[r2SCAN] intermetallic TaRh2Pt6 [P4_2/mnm]: electrons per atom (filled shells, Ta 5d) = 3.7, band centre from the Fermi level (filled shells, Ta 5d) = -3.87 eV, electrons per atom (filled shells, Rh 4d) = 8.2, band centre from the Fermi level (filled shells, Rh 4d) = -2.76 eV, electrons per atom (filled shells, Pt 5d) = 8.9, band centre from the Fermi level (filled shells, Pt 5d) = -3.73 eV
[r2SCAN+rVV10] calcium yttrium silver telluride (CaYAgTe3) [C2/m]: band centre from the valence band top (filled shells, Te 5p) = -2.51 eV
[r2SCAN] chromium ruthenium phosphide (CrRuP2) [Cmc2_1]: spin polarisation at Fermi level = 97 %
[r2SCAN+U+rVV10] (NH4)2VO(P2O7) [P4bm]: density = 2.37 g/cm³
[r2SCAN] zinc arsenide (ZnAs2) [P2_1/c]: hole mass (along c) = 0.13 m_e, hole mass (normal to the bc plane) = 0.71 m_e, hole mass (along b) = 6.7 m_e; vs expt.: hole mass 0.89 m_e (analysis of exciton-polariton optical spectra), hole mass 2.45 m_e (monoclinic)
[r2SCAN] intermetallic PdAl [R-3]: theoretical band gap = 0.00 eV
[r2SCAN] Y6Si2SeS3 [C2/m]: volume = 23.1 Å³/atom
[r2SCAN] intermetallic Zr3VZn8 [R3m]: volume = 15.9 Å³/atom
[r2SCAN+rVV10] CmH2I [R-3m]: formation energy = -0.98 eV/atom
[r2SCAN] barium zinc fluoride (BaZn2F7) [Cmmm]: site moments (Zn) = 0.14 μB
[r2SCAN] intermetallic NpAl2 [Fd-3m]: mean Bader basin volume (Np) = 23.5 Å³, mean Bader basin volume (Al) = 18.6 Å³
[r2SCAN] intermetallic Sc4Rh2Pd [R-3m]: states at the Fermi level = 0.51 per eV per atom
[r2SCAN] HoZnIn [P63/mmc]: interband ε2 (0.5 eV) = 89, interband ε2 (0.75 eV) = 25, interband ε2 (1 eV) = 14, interband ε2 (1.25 eV) = 22, interband ε2 (1.5 eV) = 24, interband ε2 (2 eV) = 11
[r2SCAN+rVV10] C18H12CuIN6S2 [P-1]: mean Bader charge (Cu) = 0.57 e, mean Bader charge (C) = 0.36 e, mean Bader charge (N) = -1.29 e, mean Bader charge (H) = 0.09 e, mean Bader charge (S) = 0.11 e, mean Bader charge (I) = -0.53 e
[r2SCAN+rVV10 shifted to the HSE06 gap] rubidium copper bromide (RbCu2Br3) [Cmcm]: refractive index at 589 nm (along a) = 1.94, refractive index at 589 nm (along b) = 1.93, refractive index at 589 nm (along c) = 1.93
[r2SCAN] intermetallic LaZr2Pt2 [I4/mmm]: interband ε2 (0.5 eV) = 22, interband ε2 (0.75 eV) = 31, interband ε2 (1 eV) = 24, interband ε2 (1.25 eV) = 24, interband ε2 (1.5 eV) = 20, interband ε2 (2 eV) = 21